monoclinic Ti<sub>3</sub>Y<sub>2</sub>O<sub>9</sub> (P2<sub>1</sub>/c) by DFT (r2SCAN) -> E<sub>f</sub> -3.52 eV per atom
MgCuGa2 (P42/mnm) by DFT (r2SCAN) -> E<sub>f</sub> -0.03 eV per atom
PtGa (Pnma) by DFT (r2SCAN) -> E<sub>f</sub> -0.71 eV per atom [measured: PtGa (P213): formation enthalpy -0.5939 eV/atom (298 K, direct synthesis calorimetry)]
monoclinic Y<sub>3</sub>O<sub>4</sub>F (Cc) by DFT (r2SCAN) -> E<sub>f</sub> -3.84 eV per atom
orthorhombic WTeSe (Pnma) by HSE06+D3 -> E<sub>f</sub> -0.29 eV per atom
Rb2Sn2O3 (Pmmn) by DFT (r2SCAN) -> E<sub>f</sub> -1.57 eV per atom
BaTa3O8 (Cmmm) by DFT (r2SCAN) -> E<sub>f</sub> -3.12 eV per atom
TiTa2SbTe6 (Fmm2) by r²SCAN+rVV10 -> E<sub>f</sub> -0.47 eV per atom
tetragonal Cd<sub>2</sub>BaAs<sub>2</sub> (I4/mmm) by HSEsol -> E<sub>f</sub> -0.71 eV per atom
trigonal Mg<sub>3</sub>Sc<sub>2</sub>N (P-3m1) by DFT (r2SCAN) -> E<sub>f</sub> -0.71 eV per atom
monoclinic TlGeTe<sub>2</sub> (P2<sub>1</sub>/c) by r²SCAN+rVV10 -> E<sub>f</sub> -0.17 eV per atom
Cs3 O4 Ta1 (P-43m) by PBE0 -> E<sub>f</sub> -2.22 eV per atom
tetragonal GaOs<sub>2</sub>ReGe<sub>4</sub> (P-4n2) by DFT (r2SCAN) -> E<sub>f</sub> -0.03 eV per atom
rhombohedral ordered CsW<sub>3</sub>Br<sub>1.5</sub>Cl<sub>5.5</sub> (R3) by DFT (r2SCAN) -> E<sub>f</sub> -1.12 eV per atom
AcAlO3 (Pm-3m) by DFT (r2SCAN) -> E<sub>f</sub> -3.61 eV per atom
TiMoB4 (Immm) by DFT (r2SCAN) -> E<sub>f</sub> -0.74 eV per atom
LiBeP (Pnma) by r²SCAN+rVV10 -> E<sub>f</sub> -0.65 eV per atom
CsAl2TaO6 (I41/a) by hybrid DFT (HSE06) -> E<sub>f</sub> -2.87 eV per atom
gamma-Ca<sub>2</sub>GeO<sub>4</sub> by hybrid DFT (HSE06) -> E<sub>f</sub> -2.65 eV per atom
Na2PtGe3 (P63/mmc) by DFT (r2SCAN) -> E<sub>f</sub> -0.33 eV per atom
cubic Co<sub>4</sub>MnHf (F-43m) by DFT (r2SCAN) -> E<sub>f</sub> -0.27 eV per atom
monoclinic LuLa<sub>3</sub>BaSi<sub>3</sub>O<sub>13</sub> (P2<sub>1</sub>) by DFT (r2SCAN) -> E<sub>f</sub> -3.52 eV per atom
cubic RuY<sub>4</sub>S<sub>3</sub> (Pm-3m) by DFT (r2SCAN) -> E<sub>f</sub> -1.68 eV per atom
tetragonal Li<sub>2</sub>RbI<sub>2</sub>Br (P-4m2) by r²SCAN+rVV10 -> E<sub>f</sub> -1.59 eV per atom